Within PBE+D3(BJ), antifluorite Li<sub>2</sub>Se (ε<sub>biax</sub> = -1% in the (111) plane) is found to have a calculated band-gap energy of 2.87 eV.
In the lab, unstrained LiBaF3 (Pm-3m) shows an optical gap of 10.08 eV (single crystal, VUV absorption edge). Within HSE06@PBE, LiBaF<sub>3</sub> [#221] ([001] axis strained by +3%, remaining dimensions unchanged) is found to have a calculated band-gap energy of 8.67 eV.
Within r2SCAN+rVV10, GaAl<sub>2</sub>AsP<sub>2</sub> [#156] is found to have a calculated band-gap energy of 1.67 eV.
Experimentally, unstrained CdSe (zincblende, F-43m) has a band gap of 1.7 eV (300 K). zinc-blende CdSe [F-43m] (+2.4% biaxial strain in the (001) plane) was studied in HSE06@PBE, where its calculated band-gap energy equals 1.22 eV.
Measurements on unstrained NaNO2 (Imm2) find an optical gap of 3.22 eV (77 K, optical absorption onset). Within DFT (LDA), ferroelectric NaNO<sub>2</sub> (ε<sub>biax</sub> = +1% in the (010) plane) is found to have a calculated band-gap energy of 2.30 eV.
Within GW (G₀W₀@PBE), AlBN2 [P-4m2] (+3% shear strain between [001] and [100]) is found to have a calculated band-gap energy of 4.00 eV.
As measured, Tl3TaS4 (I-43m) has a band gap of 2.7 eV (optical absorption edge). Tl<sub>3</sub>TaS<sub>4</sub> [#217] was studied in r2SCAN+rVV10, where its calculated band-gap energy equals 2.81 eV.
Measurements on unstrained NaInO2 (R-3m) find a band gap of 3.9 eV (powder). NaInO<sub>2</sub> [#166] (under uniaxial strain of -2.25% in the [0001] direction) was studied in DFT-PBEsol, where its calculated band-gap energy equals 2.08 eV.
Experimentally, unstrained BaS (rock salt, Fm-3m) has a band gap of 3.8 eV (indirect). BaS [#225] (constrained to the PbS lattice) was studied in HSE06@PBE, where its calculated band-gap energy equals 2.40 eV.
ZrSiC<sub>2</sub> [#156] was studied in PBE0, where its calculated band-gap energy equals 2.16 eV.
When Ca2ZnN2 (I4/mmm) is measured, the optical gap is 1.6 eV (roughly, an indirect gap, at 300 K, by diffuse reflectance, on a polycrystal). Within DFT-PBE, Ca2ZnN2 [I4/mmm] (at 8 GPa) is found to have a calculated band-gap energy of 0.56 eV.
Experiment gives Ga0.75Al0.25As (alloy, F-43m) a band gap of 1.81 eV (film, 300 K, direct, reflectivity). Within HSE06@PBE, ordered Ga<sub>0.75</sub>Al<sub>0.25</sub>As [#115] is found to have a calculated band-gap energy of 1.57 eV.